Simulation summary

Compound & Space group & System & measured & Functional & Remark & Result \\
\hline
MgZn3O4 & P3m1 & - & - & MACE-MPA-0 (machine-learned potential) & - & volume 12.3 Å³/atom \\
BiSb3Se6 & - & sheet & - & PBE+D3 & doubtful & ionization potential 5.19 eV \\
K2NaAlF6 & Fm-3m & - & volume = 13.36 Å³/atom (diffraction) & PBE & - & volume 14.2 Å³/atom \\
scandium aluminate (ScAlO3) & R3c, #161 & - & - & LDA & doubtful & electron effective mass 2.69 m_e \\
VTiHf2O8 & Cm, #8 & - & - & PBE0 & - & largest spin moment on one atom 0.748 μB \\
ordered AgGa0.5Al0.5S2 & Fmm2, #42 & - & - & HSEsol & - & calculated band gap 1.94 eV \\
wolframite-type scandium tantalate & - & -3% equibiaxial strain in (001) & - & PET-MAD-S 1.6+D3(BJ) (machine-learned potential) & - & energy relative to the unstrained cell 21.81 meV/atom; mean in-plane stress, positive in tension -10.54 GPa \\
germanium dioxide (GeO2) & Ima2, #46 & - & GeO2 (rutile, P42/mnm): optical gap = 5.35 eV (direct-allowed transition) & HSE06@PBE & - & calculated band gap 5.52 eV \\
CoScBO4 & Pmc21, #26 & - & - & r2SCAN & - & largest spin moment on one atom 2.700 μB \\
ordered Ga0.875Al0.125P0.25As0.75 & R3, #146 & +1.2% equibiaxial strain in (0001) & - & PBEsol & - & energy relative to the unstrained cell 2.709 meV/atom; mean in-plane stress, positive in tension 1.840 GPa \\
NiPdCoMn & Pmm2, #25 & +1% equibiaxial strain in (010) & - & PBEsol & - & volume 12.3 Å³/atom \\
hcp palladium & P63/mmc, #194 & - & - & PBEsol & doubtful & mean Fermi velocity 2.334 10⁵ m/s \\
MnCuSb & I-4m2, #119 & +2% equibiaxial strain in (100) & - & PBE & - & volume 19.3 Å³/atom \\
MoWTaP3 & Amm2, #38 & +2.4% strain along [100], no Poisson relaxation & - & PBEsol & - & calculated band gap 0.00 eV \\
alpha-sodium aluminate & - & - & - & PBE+D3(BJ) & - & calculated smallest direct gap 4.773 eV \\
Mo6Fe7Co4C5 & C2/m & - & - & PBE & - & volume 10.7 Å³/atom \\